Calculated properties

According to PBEsol, Co2FeIn in P4/mmm has a total magnetic moment per atom of 1.29 μ_B/atom.

According to LDA, AuInCr4S8 in F-43m has a total magnetic moment per atom of 0.85 μ_B/atom.

According to PBEsol, ordered Sc0.5Al0.5Fe2N in #187 (remark: not the ground state) has a total magnetic moment per atom of 0.22 μ_B/atom.

According to PBE, CoCuFePd in #47 (+3% biaxial strain in the (001) plane, other dimensions held) has a total magnetic moment per atom of 1.26 μ_B/atom.

According to r2SCAN, MgZn2-type Mn2Th (+1.5% shear strain between [0001] and [1-100]) has a total magnetic moment per atom of 2.12 μ_B/atom.

According to PBEsol+U, MnCr2O4 (manganese chromite) in #216 has a total magnetic moment per atom of 0.86 μ_B/atom. Experiment gives MnCr2O4 (Fd-3m) a saturation moment per atom of 0.1714 μB (net low-temperature moment based on neutron diffraction).

According to PBE, CoPd in #187 (-0.75% uniaxial strain along [0001]) has a total magnetic moment per atom of 1.14 μ_B/atom. In the lab, unstrained CoPd (Fm-3m) shows a saturation moment per atom of 1.16 μB (extrapolated to 0 K and infinite field, magnetic induction).

At the r2SCAN level, AlCoNiRu in #216 shows a total magnetic moment per atom of 0.70 μ_B/atom.

At the PBE+U level, AlCPr3 in #221 shows a total magnetic moment per atom of 1.26 μ_B/atom.

At the PBE level, CCaNi4 in #191 shows a total magnetic moment per atom of 0.00 μ_B/atom.

According to PBEsol, CuSSeV in #25 (-1% biaxial strain in the (001) plane) has a total magnetic moment per atom of 0.50 μ_B/atom.

According to TPSS, CoIr3Ni2Si3 in #156 has a total magnetic moment per atom of 0.20 μ_B/atom.